First-principles data

According to PET-MAD-S 1.6 (machine-learned potential), Ga3AlN4 [Cm] (+2% biaxial strain in the (100) plane) has a volume of 11 Å³/atom.
According to r2SCAN+SOC, Ni3Sn4 [C2/m] (+1% uniaxial strain along [010]) has a volume of 18 Å³/atom. Experimentally, unstrained Ni3Sn4 (C2/m) has a volume of 17.86 Å³/atom (diffraction).
According to MACE-MPA-0 (machine-learned potential), titanium ditelluride [Pa-3] has a volume of 27 Å³/atom. As measured, TiTe2 (P-3m1) has a volume of 26.76 Å³/atom (diffraction).
At the optB88-vdW level, Ba2TiMoO6 [Fm-3m] shows a volume of 13 Å³/atom.